Task: estimate the GGA-PBE result for Cs2MnSnTe4 [Fddd] (+2.4% uniaxial strain along [010]).
Answer: mean atomic volume 44.7 A^3/atom
In experiments on unstrained Cs2MnSnTe4 (Fddd), the volume is 41.67 Å³/atom (diffraction).